Calculated properties

With DFT-PBE, we obtain for As₂Cd₄I₃ (space group Pa-3) a volume of 32.6 Å³/atom. In experiments on it, the volume is 30.46 Å³/atom (diffraction). With r2SCAN-L, we obtain for rock salt STh a volume of 23.5 Å³/atom. Measurements on it find a volume of 22.80 Å³/atom (diffraction). Calculations on Rh₃Sc (space group Pm-3m) with HSEsol yield a volume of 14.2 Å³/atom. Experiment gives it a volume of 14.81 Å³/atom (diffraction). With DFT-r2SCAN, we obtain for rock salt CoO (space group Fm-3m) a volume of 9.5 Å³/atom. Measurements on it find a volume of 9.68 Å³/atom (diffraction). With r2SCAN+rVV10, we obtain for copper metaborate B₂CuO₄ a volume of 8.8 Å³/atom. Experiment gives it a volume of 8.90 Å³/atom (diffraction). Calculations on A15 IrTi₃ with BEEF-vdW yield a volume of 15.8 Å³/atom. Measurements on it find a volume of 15.64 Å³/atom (diffraction). With B3LYP, we obtain for B₂Bi₂O₇Zn (space group Pba2) a volume of 12.6 Å³/atom. When it is measured, the volume is 12.13 Å³/atom (293 K, diffraction). Calculations on wulfenite (MoO₄Pb) (space group I4₁/a) with vdW-DF-cx yield a volume of 14.8 Å³/atom. In the lab, it shows a volume of 14.90 Å³/atom (diffraction). Calculations on Heusler Rh2CuSn (space group Fm-3m) with DFT-r2SCAN yield a volume of 14.6 Å³/atom. Experiment gives it a volume of 14.51 Å³/atom (diffraction). Calculations on CrF₂ (space group P2₁/c) with revTPSS yield a volume of 13.3 Å³/atom. In experiments on it, the volume is 12.96 Å³/atom (diffraction). Calculations on rock salt NiO with optB86b-vdW yield a volume of 9.0 Å³/atom. In the lab, it shows a volume of 9.12 Å³/atom (diffraction). Calculations on tetragonal AuCl₃Cs perovskite (space group I4/mmm) with MS2 yield a volume of 30.8 Å³/atom. Experiment gives AuCl3Cs (I4/mmm) a volume of 30.49 Å³/atom (diffraction). Calculations on hexagonal ErSi₂ with MS2 yield a volume of 18.0 Å³/atom. Calculations on cubic Hf₃N₄ with rVV10 yield a volume of 11.2 Å³/atom. Measurements on it find a volume of 10.75 Å³/atom (diffraction). Calculations on O₄Os (space group C2/c) with vdW-DF-cx yield a volume of 17.9 Å³/atom. In the lab, O4Os (C2) shows a volume of 16.43 Å³/atom (diffraction). With DFT-r2SCAN, we obtain for KAg2SbS4 (space group I-42m) a volume of 25.4 Å³/atom. Measurements on it find a volume of 25.01 Å³/atom (diffraction). With r2SCAN0, we obtain for Ta4AlC3 (space group P63/mmc) a volume of 12.6 Å³/atom. When Ta4AlC3 (P63/mmc) is measured, the volume is 12.64 Å³/atom (293 K, diffraction). With optB86b-vdW, we obtain for fcc Pb a volume of 30.9 Å³/atom. Experiment gives it a volume of 30.32 Å³/atom (diffraction). With rev-vdW-DF2, we obtain for Yb (space group Fm-3m) a volume of 33.3 Å³/atom. Measurements on Yb (P63/mmc) find a volume of 41.63 Å³/atom (diffraction). Calculations on AgIn₃K₂Se₆ (space group C2/c) with DFT-PBE yield a volume of 31.8 Å³/atom. In experiments on it, the volume is 29.69 Å³/atom (293 K, diffraction). Calculations on YNiSb (space group F-43m) with r2SCAN0 yield a volume of 20.9 Å³/atom. Measurements on it find a volume of 20.96 Å³/atom (diffraction). Calculations on BaNd2CuO5 (space group P4/mbm) with r2SCAN+D4 yield a volume of 14.5 Å³/atom. In the lab, it shows a volume of 14.52 Å³/atom (diffraction). With MACE-MPA-0 (a learned potential that was trained on PBE), at its own relaxed structure and not DFT's, we obtain for B₃KO₅ (space group P2₁/c) a volume of 12.7 Å³/atom. With DFT-r2SCAN, we obtain for orthorhombic PdSe₂ a volume of 23.1 Å³/atom. In the lab, it shows a volume of 21.20 Å³/atom (diffraction).